Simulation summary

tellurium-I; PET-MAD-S 1.6 (machine-learned potential); lowest optical phonon at the zone centre (negative if imaginary) 83.23 cm⁻¹
In₆GeSSe₄, isolated sheet; SevenNet-0 (machine-learned potential) (remark: doubtful: it includes the strain energy of another functional's geometry); formation energy -0.33 eV per atom
WSSe (R3m), external pressure of 2 GPa; HSE06@PBE; calculated smallest direct gap 2.373 eV; vs experiment: WSSe (alloy, P63/mmc): optical gap = 1.77 eV (1 layer, micro-photoluminescence peak)
cubic spinel zinc thioaluminate; MACE-MPA-0 (machine-learned potential); volume 18.4 Å³ per atom; vs experiment: volume = 17.88 Å³/atom (diffraction)
GaAl5P6 (Pmm2); GFN1-xTB (tight binding); volume 21.6 Å³ per atom
BaCrFeO₄ (Cm); PBE+U; magnetic moment 0.00 μB per atom
Ru2NiAg (R-3m), on the lattice of Ru2NiCu; PBEsol; density of states within about 0.2 eV of the Fermi level 1.165 states/eV per atom; mean Fermi velocity 3.421 10⁵ m/s; Drude plasma energy (mean over directions) 6.766 eV; Drude plasma energy (in the basal plane) 7.506 eV; Drude plasma energy (along c) 4.967 eV; resistivity times mean free path, ρλ (mean over directions) 5.503 10⁻¹⁶ Ω m²
WMoS₄ (P6̄m2); PBE+D3(BJ); volume 17.3 Å³ per atom
ScGeBi₃S₇ (P3m1); LDA (remark: doubtful: it includes the strain energy of another functional's geometry); formation energy -0.73 eV per atom
LaBiAl2O6 (P4/nbm); vdW-DF-cx; volume 10.9 Å³ per atom
Sr₂ZrSnO₆ (P4/mmm); PBE; elastic constant C33 288.8 GPa; elastic constant C44 76.82 GPa
TiNb₂CN₂ (I4mm), uniaxial strain ε = +0.8% along [001]; PBE; calculated band gap 0.00 eV
CdNi2O4 (Fd-3m); PBEsol; volume 10.8 Å³ per atom
GaAl2As3 (P3m1); PBEsol (remark: doubtful); static dielectric constant 13.0
LaBiScAlO₆ (P4/n); PBEsol; formation energy -2.89 eV per atom
SnSi₄C₃Ge₂ (I4̄m2); SCAN; volume 15.2 Å³ per atom
Hg₂SSe (R3̄m); PET-OMat-S (machine-learned potential); shear modulus (Hill average) 20.70 GPa; Young's modulus (Hill average) 55.62 GPa; elastic constant C11 86.34 GPa; elastic constant C12 46.84 GPa; elastic constant C13 45.25 GPa; elastic constant C33 86.95 GPa
rhombohedral GeSe (R3m); PBE; elastic constant C33 35.16 GPa; elastic constant C44 27.29 GPa; Poisson's ratio (Hill average) 0.222; longitudinal speed of sound in a polycrystal 3.612 km/s; transverse speed of sound in a polycrystal 2.159 km/s; elastic Debye temperature 247.2 K
CrBr3 (R-3); r2SCAN+rVV10; calculated band gap 1.94 eV; vs experiment: optical gap = 1.68 eV (4.2 K, optical absorption)
PbSc₂B₂O₇ (R32); HSE03; calculated smallest direct gap 5.400 eV
YbTlSSe (R3m); PBE (remark: doubtful); lattice constant a 4.178 Å; lattice constant c 20.76 Å
WMo₃S₈ (P6̄m2), (0001) in-plane biaxial strain of -2.4%; rVV10; energy relative to the unstrained cell 18.24 meV/atom; mean in-plane stress, positive in tension -6.809 GPa
wurtzite ZnS (P63mc); PBE+D3(BJ); volume 19.8 Å³ per atom; vs experiment: volume = 19.81 Å³/atom (diffraction)
In₃NAsSb (P3m1); PET-MAD-S 1.6 (machine-learned potential) (remark: without LO-TO splitting); highest zone-center phonon 522 cm⁻¹